DFT results

formula  space group  case  experimental value  method  result
tetragonal Ni3Co  I4/mmm  -  Ni3Co (alloy, Fm-3m): ordered moment 1.9 μB (for Co, neutron diffuse scattering)  PBEsol  N(E) within ~0.4 eV of EF 1.318 states/eV per atom; spin polarization near the Fermi level -70.50 %; max. atomic spin moment ms 1.730 μB
FeAl6Si2  P-62m  Ga substituting for Si, 1 in 6  -  r2SCAN+SOC  N(E) within ~0.4 eV of EF 0.360 states/eV per atom
Lu4Ru7Ge6  Im-3m  neutral Lu vacancy, 34-atom cell  -  r2SCAN  N(E) within ~0.4 eV of EF 0.750 states/eV per atom
Si4C3Ge  Pm  -  -  PBEsol  N(E) within ~0.4 eV of EF 0.135 states/eV per atom
triclinic Ti6CN2O3  P-1  neutral missing nitrogen atom, 36-atom supercell  -  r2SCAN  N(E) within ~0.4 eV of EF 0.474 states/eV per atom
monoclinic Co4Sc3YMg6  Cm  -  -  PBEsol  N(E) within ~0.4 eV of EF 0.803 states/eV per atom; alloy formation enthalpy from the Cmmm parent compounds Mg3Y2Co2 and Mg3Sc2Co2 9.991 meV atom⁻¹
rhombohedral Pd12Y4PS15  R32  -  -  rSCAN  N(E) within ~0.4 eV of EF 0.260 states/eV per atom
Ti5PtZn2  C2/m  In substituting for Zn, 1 in 8  -  TM  N(E) within ~0.4 eV of EF 1.152 states/eV per atom